Within r²SCAN+SOC, a (10-10)-oriented Hf3C2N surface (space group P-3m1) (8.4 Å film) is found to have a work function φ of 4.48 eV. Within DFT (PBEsol), the (101) surface of V8Sn (space group I4/mmm) (5.8 Å film) is found to have a work function φ of 3.89 eV. Within rev-vdW-DF2, the (110) surface of Y3Rh2In (space group P4/mmm) (9.5 Å film) is found to have a work function φ of 3.67 eV. a (010)-oriented intermetallic Au3In2Bi surface (space group Cmcm) (11.5 Å film) was studied in GAM, where its work function φ equals 3.86 eV. The (10-10) surface of BaCu4As2 (space group R-3m) (6.0 Å film) was studied in HISS, where its work function φ equals 3.57 eV. Within optB88-vdW, the (10-10) surface of MnNi5 (space group P-62m) (3.7 Å film) is found to have a work function φ of 4.19 eV. The (10-10) surface of Ta3W4Mo2 (space group P-3m1) (7.8 Å film) was studied in SCAN+rVV10, where its work function φ equals 4.17 eV. Within DFT (r2SCAN), a (110) surface slab of intermetallic CuAl5 (about 9 Å thick ({111} on the underlying cubic axes), with In for the outermost Al) is found to have a work function φ of 4.12 eV. Within DFT (PBEsol), a (11-20)-oriented intermetallic CoPd2Ni4 surface (space group R3m) (3.9 Å film) is found to have a work function φ of 4.71 eV. Within DFT (r2SCAN), a (001) surface slab of RhSb (rhodium antimonide) (about 10 Å thick, with Bi for the outermost Sb) is found to have a work function φ of 4.28 eV. a (11-20)-oriented ordered Ta0.5Nb0.5C surface (space group R3m) (9.3 Å film) was studied in r²SCAN+SOC, where its work function φ equals 3.89 eV. a (11-20)-oriented intermetallic TiCo2Al2 surface (space group R3m) (5.5 Å film) was studied in DFT (r2SCAN) (remark: doubtful), where its work function φ equals 3.76 eV. Within MS1, the (110) surface of TiNiAl2 (space group P4/mmm) (10.0 Å film) is found to have a work function φ of 4.40 eV. Within hybrid DFT (HSE06), the (001) surface of V2NiSi2 (vanadium nickel silicide) (space group C2/m) (22.8 Å film) is found to have a work function φ of 4.19 eV. Within vdW-DF3-opt2, a (100)-oriented intermetallic Ba2Au2Sn surface (space group Immm) (9.5 Å film) is found to have a work function φ of 3.01 eV. The (010) surface of La2PdGe2 (lanthanum palladium germanide) (space group C2/m) (8.8 Å film) was studied in DFT (PBEsol), where its work function φ equals 3.31 eV. A (100) surface slab of intermetallic BaPtAuBi2 (about 10 Å thick (on the ordered crystal's own axes)) was studied in DFT (PBEsol), where its work function φ equals 3.66 eV. Within DFT (PBEsol), the (110) surface of Nb5Mo3 (space group P4/mmm) (4.5 Å film) is found to have a work function φ of 4.50 eV. Within r²SCAN+D3(BJ), a free-standing 2D crystal of MoReS3Te (space group Pmn21) (1 layer) (remark: doubtful) is found to have a work function φ of 4.69 eV. Within DFT (PBEsol), the (100) surface of Pd6ZnSi (palladium zinc silicide) (space group I4/mmm) (8.1 Å film) is found to have a work function φ of 4.96 eV. A (100) surface slab of intermetallic CaScTaIr2 (about 9 Å thick) was studied in MS1, where its work function φ equals 3.44 eV. The (100) surface of NbPd7 (space group I4/mmm) (3.9 Å film) was studied in r²SCAN+SOC, where its work function φ equals 4.87 eV. A (100) film of AuCu2In4 (about 11 Å thick (on the ordered crystal's own axes), with Sn for the outermost In) was studied in vdW-DF2, where its work function φ equals 4.64 eV. The (101) surface of Ti4WGe3 (titanium tungsten germanide) (space group I4/mcm) (9.0 Å film) was studied in DFT (r2SCAN), where its work function φ equals 3.95 eV. As measured, BaCu (P63/mmc) has a work function of 2.5 eV. a (11-20)-oriented intermetallic BaCu surface (space group R-3m) (6.6 Å film) was studied in DFT (r2SCAN), where its work function φ equals 2.47 eV. A (100) surface slab of Sc3SiSe (about 15 Å thick (on the ordered crystal's own axes), with Y for the outermost Sc) was studied in MS0, where its work function φ equals 2.79 eV. Within hybrid DFT (HSE06), a (010) surface slab of intermetallic Rh3CuZn2 (about 13 Å thick ({110} on the underlying cubic axes)) is found to have a work function φ of 4.91 eV. The (001) surface of Mg3Zr4 (space group I4/mmm) (16.9 Å film) was studied in DFT (r2SCAN), where its work function φ equals 3.35 eV. Within r²SCAN+SOC, a (11-20)-oriented intermetallic Ca4Ag2InGa surface (space group R-3m) (7.8 Å film) is found to have a work function φ of 3.34 eV. a (100)-oriented intermetallic MnNiCu2 surface (space group I-4m2) (7.2 Å film) was studied in MS-B86bl, where its work function φ equals 4.16 eV. Within DFT (r2SCAN), a free-standing 2D crystal of CaTlTeI (space group R3m) (3 layers) (remark: doubtful) is found to have a work function φ of 6.12 eV. A (100) surface slab of intermetallic SrAuBi2 (about 7 Å thick (on the ordered crystal's own axes), with Ca for the outermost Sr) was studied in hybrid DFT (HSE06), where its work function φ equals 3.75 eV.